First-principles data

cubic Mn1 W1 in #221; DFT-r2SCAN (remark: not the ground state; doubtful: it includes the strain energy of another functional's geometry); energy per atom referenced to the Cmmm structure: 50.12 meV/atom
tetragonal BaTiO3 in #99, at the lattice parameters of PbTiO3; DFT-PBEsol; average distance from each atom to its closest neighbor: 2.058 Å; average of the 8 shortest interatomic distances from the Ba site: 2.757 Å
orthorhombic K1 La1 O6 Ru2 in #38; DFT-PBEsol; mean atomic volume: 12.0 Å³ per atom
rhombohedral In2 S1 Se1 in #160; MACE-MPA-0 (machine-learned potential) (remark: doubtful: it includes the strain energy of another functional's geometry); ΔE_f: -0.51 eV atom⁻¹
tetragonal Al1 In1 P2 in #115, [001] axis strained uniaxially by -0.5%; DFT-PBEsol; strain energy E_s: 0.115 meV/atom; longitudinal stress in uniaxial tension (+) or compression (−): -0.327 GPa
orthorhombic Bi1 Sb1 Se1 Te2 in #44; PBE+D3; computed energy gap: 0.00 eV
trigonal Al1 B1 N2 in #156; DFT (LDA); computed energy gap: 4.10 eV
orthorhombic Ga1 In1 Se1 Te1 in #69, (001) in-plane biaxial strain of +2.25%; PET-MAD-S 1.6 (machine-learned potential); mean atomic volume: 29.5 Å³ per atom
tetragonal Ba6 Ge1 O10 Si1 in #121, (110) in-plane biaxial strain of -0.5%; DFT-PBEsol; strain energy E_s: 0.408 meV/atom; direction-averaged in-plane stress σ_ip (positive for tension): -0.745 GPa
Cs2SnI6 double perovskite; DFT-HSE06; computed direct gap E_g,dir: 0.741 eV
orthorhombic Ca1 Hf2 O6 Sn1 in #38; SevenNet-l3i5 (machine-learned potential) (remark: without LO-TO splitting); highest-frequency Γ mode without LO–TO splitting: 737 cm⁻¹
In1 S1, 2D sheet; SevenNet-l3i5 (machine-learned potential) (remark: without LO-TO splitting); highest-frequency Γ mode without LO–TO splitting: 260 cm⁻¹
3C-SiC; DFT-r2SCAN (remark: doubtful); ν_H: 0.154; longitudinal sound velocity v_l (polycrystalline): 12.45 km/s; vs measured: Poisson's ratio 0.21 (beta, polycrystal, 298 K, CVD), longitudinal speed of sound 11.2 km/s (cubic)
orthorhombic Cu5 Ni1 Sn2 in #25, [010] axis strained uniaxially by +0.8%; DFT-r2SCAN; mean density of states in a window of roughly ±0.2 eV centred on E_F: 0.339 states/eV per atom
TaN in P63/mmc; PET-OMAD-S (machine-learned potential); mean atomic volume: 10.4 Å³ per atom; vs measured: volume 9.89 Å³/atom (diffraction)
Ag4SiCO6 in C2; DFT-PBE; mean atomic volume: 16.2 Å³ per atom